{"formula": "hexagonal Ba4Al4SnSi3", "sg": "P-6m2, No. 187", "xc": "r2SCAN+rVV10", "mean atomic volume [Å³ per atom]": 28.7}
{"formula": "orthorhombic Sb2Se2S", "sg": "Pnma, No. 62", "xc": "r2SCAN+rVV10", "mean atomic volume [Å³ per atom]": 26.4}
{"formula": "cubic TiCuIn", "sg": "F-43m, No. 216", "xc": "DFT (r2SCAN)", "mean atomic volume [Å³ per atom]": 18.0}
{"formula": "Li2MgSc4Si8O24", "sg": "C2/m", "xc": "DFT-PBEsol", "mean atomic volume [Å³ per atom]": 11.8}
{"formula": "tetragonal sodium metaborate", "sg": "I-42d, No. 122", "xc": "hybrid DFT (HSE06)", "mean atomic volume [Å³ per atom]": 8.4, "experimental value": "NaBO2 (R-3c): volume = 11.08 Å³/atom (diffraction)"}
{"formula": "Na6Be3(BO3)4", "sg": "R3c", "xc": "DFT (r2SCAN)", "mean atomic volume [Å³ per atom]": 11.5}
{"formula": "InAlTe2", "sg": "P63mc", "xc": "HSEsol", "mean atomic volume [Å³ per atom]": 33.4}
{"formula": "hexagonal Fe6Ga2B", "sg": "P-62m, No. 189", "xc": "DFT (r2SCAN)", "mean atomic volume [Å³ per atom]": 11.6}
{"formula": "zinc-blende ZnSe", "sg": "F-43m", "xc": "r2SCAN+rVV10", "mean atomic volume [Å³ per atom]": 22.4, "experimental value": "volume = 22.76 Å³/atom (diffraction)"}
{"formula": "Nd3Se4", "sg": "I-43d", "xc": "r2SCAN+rVV10", "mean atomic volume [Å³ per atom]": 25.2}
{"formula": "rhombohedral ordered Zr0.5Ti0.5C", "sg": "R-3m, No. 166", "xc": "DFT (r2SCAN)", "mean atomic volume [Å³ per atom]": 11.6}
{"formula": "Sc3IrSe3", "sg": "Pm-3m", "xc": "DFT (r2SCAN)", "mean atomic volume [Å³ per atom]": 22.2}
{"formula": "RbSbS2", "sg": "C2/c", "xc": "r2SCAN+rVV10", "mean atomic volume [Å³ per atom]": 31.6, "experimental value": "RbSbS2 (P1): volume = 29.52 Å³/atom (diffraction)"}
{"formula": "orthorhombic Na2S7", "sg": "Pbcn, No. 60", "xc": "hybrid DFT (HSE06)", "mean atomic volume [Å³ per atom]": 27.6}
{"formula": "trigonal Hf2NH", "sg": "P3m1, No. 156", "xc": "DFT (r2SCAN)", "mean atomic volume [Å³ per atom]": 11.9}
{"formula": "monoclinic Hf2Ta2C2AsP", "sg": "Pm, No. 6", "xc": "DFT (r2SCAN)", "mean atomic volume [Å³ per atom]": 14.5}
{"formula": "RbBaBiInO6", "sg": "F-43m", "xc": "DFT (r2SCAN)", "mean atomic volume [Å³ per atom]": 15.3}
{"formula": "La3Al5O12 garnet", "xc": "hybrid DFT (HSE06)", "mean atomic volume [Å³ per atom]": 11.9}
{"formula": "cubic CuCo4InSe8", "sg": "F-43m, No. 216", "xc": "DFT (r2SCAN)", "mean atomic volume [Å³ per atom]": 19.0}
{"formula": "tetragonal BiScO4", "sg": "P-421m, No. 113", "xc": "r2SCAN+rVV10", "mean atomic volume [Å³ per atom]": 12.8}
{"formula": "hexagonal CaMg2P2", "sg": "P63/mmc, No. 194", "xc": "DFT (r2SCAN)", "mean atomic volume [Å³ per atom]": 21.8}
{"formula": "monoclinic SnB2O5", "sg": "P21/c, No. 14", "xc": "hybrid DFT (HSE06)", "mean atomic volume [Å³ per atom]": 8.4}
{"formula": "rhombohedral PtTe4", "sg": "R-3m, No. 166", "xc": "r2SCAN+rVV10", "mean atomic volume [Å³ per atom]": 26.8}
{"formula": "tetragonal ordered Ga0.75Al0.25Sb", "sg": "I-42m, No. 121", "xc": "r2SCAN+rVV10", "mean atomic volume [Å³ per atom]": 28.6}
{"formula": "monoclinic Pb2Mn3Se3Br4", "sg": "C2/m, No. 12", "xc": "r2SCAN+U+rVV10", "mean atomic volume [Å³ per atom]": 25.9}
{"formula": "Sc2Zr3Pt3", "sg": "P63/mcm", "xc": "DFT-PBEsol", "mean atomic volume [Å³ per atom]": 19.0}
{"formula": "orthorhombic CsSi3As3", "sg": "Pmn21, No. 31", "xc": "r2SCAN+rVV10", "mean atomic volume [Å³ per atom]": 27.1}
{"formula": "orthorhombic Ta3B3N", "sg": "Cmcm, No. 63", "xc": "DFT (r2SCAN)", "mean atomic volume [Å³ per atom]": 10.1}
{"formula": "rhombohedral LiGaGeO4", "sg": "R3, No. 146", "xc": "hybrid DFT (HSE06)", "mean atomic volume [Å³ per atom]": 12.5, "experimental value": "LiGaGeO4 (R-3): volume = 12.41 Å³/atom (diffraction)"}
{"formula": "tetragonal KBeBAs2", "sg": "I-4m2, No. 119", "xc": "r2SCAN+rVV10", "mean atomic volume [Å³ per atom]": 18.1}
{"formula": "NbN", "sg": "R-3m", "xc": "DFT-PBEsol", "mean atomic volume [Å³ per atom]": 10.5, "experimental value": "NbN (Fm-3m): volume = 10.57 Å³/atom (diffraction)"}
{"formula": "rhombohedral barium cerate", "sg": "R-3c, No. 167", "xc": "r2SCANh", "mean atomic volume [Å³ per atom]": 17.0, "experimental value": "volume = 17.32 Å³/atom (diffraction)"}